PBE+D3(BJ) predicts that Pb₃AgLa₅ (P6₃/mcm) (biaxially strained by +0.8% in the (10-10) plane) has a DOS near E_F (about ±0.4 eV) of 0.958 states/eV per atom. DFT-PBEsol predicts that Au₁₀HfCa (P6/mmm) (using the CaHfPd₁₀ cell parameters) has a DOS near E_F (about ±0.4 eV) of 0.431 states/eV per atom. DFT-PBE gives Co₃Mn (P4/mmm) a DOS near E_F (about ±0.4 eV) of 1.741 states/eV per atom and a highest spin magnetic moment among all atomic sites of 2.130 μ_B. When Co0.75Mn0.25 (alloy, Fm-3m) is measured, the ordered moment is 0.6 μB (for Co, average moment). PW91 gives D023 Pd₃Mn (moments aligned ferromagnetically) (remark: doubtful) a DOS near E_F (about ±0.4 eV) of 0.826 states/eV per atom and a spin polarization near the Fermi level of 0.46 %. DFT-PBEsol predicts that NiCuSe₂ (P3m1) (biaxially strained by -1% in the (0001) plane) has a DOS near E_F (about ±0.4 eV) of 0.523 states/eV per atom, a strain energy of 1.946 meV atom⁻¹ and a direction-averaged in-plane stress σ_ip (positive for tension) of -1.633 GPa. DFT-PBEsol predicts that PdPtMn₂ (Pmmm) (+3.6% uniaxial deformation along [100]) (remark: doubtful: the run may have ended in a false, metastable or unconverged electronic or spin state) has a DOS near E_F (about ±0.4 eV) of 0.508 states/eV per atom. PBE+D3(BJ) gives In2Ga3AuSb6 (P3m1) a DOS near E_F (about ±0.4 eV) of 0.272 states/eV per atom. DFT-PBEsol predicts that WCoP (Pnma) (+1% uniaxial deformation along [010]) has a DOS near E_F (about ±0.4 eV) of 0.610 states/eV per atom, a strain energy of 0.930 meV atom⁻¹ and a uniaxial stress (tension positive) of 2.648 GPa. DFT-PBEsol predicts that hexagonal GaPtMn (moments aligned ferromagnetically) has a DOS near E_F (about ±0.4 eV) of 0.547 states/eV per atom, a spin polarization near the Fermi level of -28.41 % and a highest spin magnetic moment among all atomic sites of 3.646 μ_B. RPBE predicts that WMoIr3Al7 (P312) has a DOS near E_F (about ±0.4 eV) of 0.628 states/eV per atom. DFT-PBE gives Zn₆HfSrGe₃ (P-6) a DOS near E_F (about ±0.4 eV) of 0.248 states/eV per atom. DFT-PBEsol predicts that magnetite (ferroferric oxide) (Fd-3m) has a DOS near E_F (about ±0.4 eV) of 0.485 states/eV per atom, a spin polarization near the Fermi level of -67.99 % and a highest spin magnetic moment among all atomic sites of 3.478 μ_B. In the lab, it shows an ordered moment of 3.7 μB (powder, for Fe, 298 K, B (octahedral) site, room temperature uncertain).